Computed values

| compound | symmetry | case | theory | mean atomic volume [Å³/atom] | experiment |
|---|---|---|---|---|---|
| Ni8Al3C | #89 | - | DFT (PBEsol) | 11 | - |
| W3Se4Te2 | #164 | - | rVV10 | 23 | - |
| TiNb3Al4 | #6 | - | DFT (r2SCAN) | 17 | - |
| Ni5SiP | P4/mmm | - | hybrid DFT (HSE06) | 11 | - |
| Mg2SiO4 | #227 | -3% uniaxial deformation along [111] | DFT-LDA | 9 | unstrained Mg2SiO4 (Fd-3m): volume = 9.36 Å³/atom (diffraction) |
| Al5AsSb4 | #160 | at 6 GPa | GAM | 27 | - |
| WSTe | R3m | - | BEEF-vdW | 23 | - |
| ScPdCuSn | #216 | - | hybrid DFT (HSE06) | 17 | - |
| 2H delafossite YCuO2 | - | -0.8% uniaxial deformation along [0001] | hybrid DFT (HSE06) | 15 | - |
| Y2CuIr | #123 | - | DFT (PBEsol) | 20 | - |
| Na2GeMoN4 | I-4 | -0.8% uniaxial strain along [001] | PET-OMat-S+D3(BJ) (machine-learned potential) | 14 | - |
| LaYCdZn | P4mm | - | MACE-MPA-0 (machine-learned potential) | 27 | - |